At the mBJ level, AlB₂PAs₂ (Imm2, orthorhombic) (+2.4% uniaxial strain along [010]) shows a calculated smallest direct gap of 1.927 eV.

At the DD-RSH-CAM level, CsAsS₂ (R-3m, rhombohedral) shows a calculated smallest direct gap of 2.248 eV.

At the DFT (r2SCAN) level, Sn3Cd2HgTe6 (P3m1) shows a calculated smallest direct gap of 0.635 eV.

According to DD-r²SCANH, Na2SrS2 (P-3m1) (on the lattice of Na2BaS2) has a calculated smallest direct gap of 4.568 eV.

According to hybrid DFT (HSE06), CsTlSnF6 (P312) has a calculated smallest direct gap of 6.254 eV.

At the hybrid DFT (HSE06) level, Cd₃Zn₂Te₅ (Imm2, orthorhombic) shows a calculated smallest direct gap of 1.685 eV and a hole mass (harmonic mean over directions) of 0.276 m_e. Experiment gives Zn0.40Cd0.60Te (alloy, F-43m) a band gap of 1.84 eV (film, 4.5 K, exciton photoluminescence plus binding energy).

According to r²SCAN+rVV10, Cu₂CdSnTe₄ (I-42m, tetragonal) (+1.6% uniaxial strain along [001]) has a calculated smallest direct gap of 0.148 eV.

According to M06-2X, BaSr₂Tl₃S₃Cl₃ (Cm, monoclinic) has a calculated smallest direct gap of 5.387 eV.

According to RS-DDH, stannite copper zinc silicon sulfide (I-42m, tetragonal) has a calculated smallest direct gap of 2.518 eV. In the lab, Cu2ZnSiS4 (wurtz-stannite, Pmn21) shows a smallest direct gap of 3.32 eV (300 K).

At the TASK level, SrGeP₂ (I-42d, tetragonal) shows a calculated smallest direct gap of 2.037 eV.

According to rVV10, YHBrI (R3m, rhombohedral) has a calculated smallest direct gap of 3.208 eV.

According to hybrid DFT (HSE06), RbY₂InS₄ (P-6m2, hexagonal) has a calculated smallest direct gap of 3.088 eV.

According to SCAN, S (sulphur) (Cmme, orthorhombic) (at 2 GPa) has a calculated smallest direct gap of 1.116 eV.

According to MN12-SX, Sr2Ge (Fm-3m) (-1.5% uniaxial strain along [111]) has a calculated smallest direct gap of 0.830 eV.

At the B3LYP level, In₃AlPAs₃ (Pmm2, orthorhombic) (at 4 GPa) shows a calculated smallest direct gap of 1.347 eV.

At the WC level, MgSc₂Se₄ (magnesium scandium selenide) (I-42m, tetragonal) (on the lattice of MgAl2Se4) shows a calculated smallest direct gap of 1.892 eV. Experimentally, unstrained MgSc2Se4 (Fd-3m) has a band gap of 2.3 eV (powder, optical absorption).

According to hybrid DFT (HSE06), CdCu₂SiS₄ (Pmn2₁, orthorhombic) (on the lattice of MnCu2SiS4) has a calculated smallest direct gap of 2.464 eV. Measurements on unstrained CdCu2SiS4 (Pmn21) find a band gap of 2.52 eV (powder, UV/Vis/NIR diffuse reflectance).

According to LDA+U, Li₂SrTiO₄ (I-42m, tetragonal) has a calculated smallest direct gap of 4.849 eV.

At the PBE0 level, ZnSnSb₂ (zinc tin antimonide) (I-42d, tetragonal) shows a calculated smallest direct gap of 1.015 eV. As measured, it has a band gap of 0.4 eV (chalcopyrite).

At the DFT-PBEsol level, CsKCdO₂ (C2/m, monoclinic) shows a calculated smallest direct gap of 1.363 eV.

At the HISS level, Sr₂La₂O₂S₃ (C2/m, monoclinic) shows a calculated smallest direct gap of 3.794 eV.

At the DFT-PBEsol level, Si (C2/m) (at 2 GPa) (remark: doubtful: the gap is so narrow that the bands may be crossed or inverted) shows a calculated smallest direct gap of 0.388 eV. Experimentally, Si (diamond structure, Fd-3m) at ambient pressure has a smallest direct gap of 3.35 eV (at Gamma point).

At the GAM level, CdInPSe (R3m, rhombohedral) shows a calculated smallest direct gap of 0.568 eV.

At the hybrid DFT (HSE06) level, ScAlN₂ (R3m, rhombohedral) (+1% biaxial strain in the (0001) plane) shows a calculated smallest direct gap of 4.326 eV.